Calculated properties

r2SCAN+rVV10 run on Zn3PoBr4 (P1) finished: formation energy = -0.79 eV/atom
G0W0 from r2SCAN (with r2SCAN's spin-orbit coupling added) run on Na6PbO5 (I4mm) finished: calculated least direct gap by G0W0 with spin-orbit coupling = 3.57 eV, calculated excess of the least direct gap over the band gap by G0W0 with spin-orbit coupling = 0.20 eV
r²SCAN run on LiPdPtBe (F-43m) finished: phonon-limited resistivity at 300 K along the best direction in r2SCAN = 3.85 μΩ cm, ratio of the highest to the lowest resistivity by direction in r2SCAN = 1, phonon-limited resistivity at 77 K by Ziman's formula in r2SCAN = 0.52 μΩ cm, rise of the phonon-limited resistivity with temperature at 300 K in r2SCAN = 0.40 % per K, Drude lifetime of the electrons at 300 K in r2SCAN = 26.0 fs, plasma energy in r2SCAN = 6.99 eV
r2SCAN+rVV10 run on SrHgO2 (R-3m) finished: density = 6.69 g/cm³, energy above competing phases = -131 meV/atom, cohesive energy = 3.97 eV/atom
r²SCAN run on BaCaAu2 (Pmmn) finished: volume = 29.6 Å³/atom
HSE run on Li2HgSiTe4 (I-4) finished: volume = 30.9 Å³/atom
r2SCAN+U run on Na2CrH2F8 (C2/m) finished: volume = 10.8 Å³/atom
r²SCAN run on Sr2RhTl7 (P4mm) finished: calculated band gap = 0.00 eV
r²SCAN run on Pt3Ge2 (Cmcm) finished: density = 14.99 g/cm³, energy above competing phases = 10 meV/atom, cohesive energy = 5.40 eV/atom, states at Fermi level = 0.36 per eV per atom
GGA-PBEsol run on GeSb2O5 (C2/c) finished: formation energy = -1.44 eV/atom
HSE run on VTe4I (P-1) finished: calculated least direct gap = 1.06 eV
r²SCAN run on MAX-phase Ti2GeC finished: density = 5.63 g/cm³, energy above competing phases = -3 meV/atom, cohesive energy = 6.10 eV/atom, states at Fermi level = 0.39 per eV per atom [expt.: density = 5.68 g/cm³ (theoretical density from lattice parameters)]
r2SCAN+rVV10 run on Ni2PdO6 (P-31m) finished: volume = 10.2 Å³/atom
r2SCAN+rVV10 run on Na3NiGe3 (Cmcm), wavelength: 633, thickness: 10 finished: least plasma energy over polarisations = 0.74 eV, ratio of the second-greatest to the greatest of the three principal plasma energies = 0.21, reflectance at 633 nm = 45 %, plasmonic quality −ε1/ε2 at 633 nm = 0.00, lightness L* = 70, redness a* = 1
r²SCAN run on K2(IO3)(NO3) (R3) finished: largest coupling of a longitudinal thickness vibration = 37.1 %, largest longitudinal piezoelectric stress coefficient = 0.53 C/m², largest transverse coefficient e31,f of a clamped film = 0.30 C/m², largest harvesting figure e31,f²/ε = 1.5 GPa, hydrostatic piezoelectric coefficient = 51.6 pC/N, least principal strain coefficient in a field along the polar axis = -6.4 pC/N
TASK run on CdZn3N2Cl2 (Pc) finished: calculated excess of the least direct gap over the band gap in TASK = 0.00 eV
a learned potential, at 300 K with vibrations, on a structure that the potential relaxed and DFT didn't run on Sc3SnB (Pm-3m) finished: volume at 300 K with vibrations by a learned potential = 19.98 Å³ per atom [expt.: volume = 19.10 Å³/atom (diffraction)]
r²SCAN run on Ni3AuN (Pm-3m) finished: largest atomic moment = 0.26 μB, magnetisation = 0.18 T, size of the spin polarisation at Fermi level = 43 %, lead of parallel spins over the best other order = 6.2 meV per magnetic atom
r²SCAN run on InO(OH) (Pmn21) (remark: without LO-TO splitting) finished: highest zone-center phonon = 2664 cm-1
r²SCAN run on Ru2MnGe (Fm-3m) finished: spin polarisation of the current, negative for the minority spin = 0.0 %, lowest plasma frequency of any direction = 3.77 eV, highest plasma frequency of any direction = 3.77 eV, resistivity times mean free path = 13.7 10⁻¹⁶ Ω m², resistivity times mean free path, along the best axis = 13.7 10⁻¹⁶ Ω m², resistivity times mean free path, along the worst axis = 13.7 10⁻¹⁶ Ω m²
r2SCAN+rVV10 run on RbTaWO6 (Imma) finished: volume = 15.3 Å³/atom
r²SCAN run on Ca2RuH6 (Fm-3m) finished: volume = 10.3 Å³/atom
r2SCAN+rVV10 run on YCuSi (P63/mmc) finished: field gradient Vzz at Cu = 7.30 10²¹ V/m², asymmetry η of the gradient at Cu = 0.00, quadrupole resonance frequency of ⁶³Cu = 19.41 MHz, quadrupole coupling of ⁶³Cu = 38.82 MHz
HSE run on LiAlS2 (I-42d) finished: calculated band gap = 4.55 eV